Ca$_{2}$YAu$_{3}$ [Cmmm] was studied in r2SCAN, where its mass per unit volume equals 9.03 g/cm^3, its E$_{compound}$ − E$_{competing}$ phases equals 29 meV per atom, its cohesive energy equals 3.95 eV per atom and its total density of states (TDOS) at E$_{F}$ equals 0.58 per eV per atom. Within r²SCAN+rVV10, the (11-1) surface of CaMo2SiO4(PO4)2 [C2/c] is found to have a γ$_{surf}$ of 1.21 J m⁻². Within r²SCAN+rVV10, a (211)-oriented VTc$_{2}$Sb surface [Fm$\bar{3}$m] is found to have a vacuum work function of 4.44 eV. Within r²SCAN+rVV10, a (100)-oriented Li$_{3}$NbSe$_{4}$ surface [Pna2$_{1}$] is found to have a γ$_{surf}$ of 0.31 J m⁻². Y2Ni [P3m1] was studied in r2SCAN, where its calculated bandgap equals 0.00 eV. Within r²SCAN+rVV10, the neutral V$_{\mathrm{O}}$ defect in trirutile Fe$_{2}$TeO$_{6}$ is found to have a total magnetic moment difference (cell with one vacancy minus perfect cell) of 0.00 μ_B. Within G0W0 with the Bethe-Salpeter equation (from r²SCAN), MgSb$_{2}$O$_{6}$ [P321] (remark: estimated for the indirect exciton, with the direct one at 4.54 eV) is found to have a calculated E$_{g}$^opt (G0W0+BSE) of 4.46 eV. In experiments on MgSb2O6 (P42/mnm), the optical gap is 4.3 eV (powder, optical). Within r2SCAN, Co$_{2}$ZrGe [Pnma] is found to have a mass per unit volume of 8.11 g/cm^3, an E$_{compound}$ − E$_{competing}$ phases of 161 meV per atom, a cohesive energy of 5.11 eV per atom and a total density of states (TDOS) at E$_{F}$ of 0.36 per eV per atom.